rock-salt TeYb; OFR2; volume 29.4 Å^3/atom; vs lab value: volume = 32.31 Å³/atom (diffraction)
pyrite-type MnTe2 (Pa-3, No. 205); DFT (PBE); volume 24.2 Å^3/atom; vs lab value: volume = 27.89 Å³/atom (diffraction)
millerite (NiS); DFT (r2SCAN); volume 13.9 Å^3/atom; vs lab value: volume = 13.96 Å³/atom (diffraction)
beta-pyrochlore CsO6Os2; MS2; volume 14.5 Å^3/atom
Bi2Cl8Hg3S2 (C2/m, No. 12); LAK; volume 28.3 Å^3/atom; vs lab value: volume = 26.40 Å³/atom (293 K, diffraction)
FK (Fm-3m, No. 225); r²SCAN, at 300 K with vibrations; volume 19.4 Å^3/atom; vs lab value: volume = 19.11 Å³/atom (diffraction)
B11 AuTi (P4/nmm, No. 129); AM05; volume 16.4 Å^3/atom; vs lab value: AuTi (Pm-3m): volume = 17.23 Å³/atom (diffraction)
zeta-Fe2N-type CV2; vdW-DF-cx; volume 10.7 Å^3/atom; vs lab value: volume = 10.99 Å³/atom (diffraction)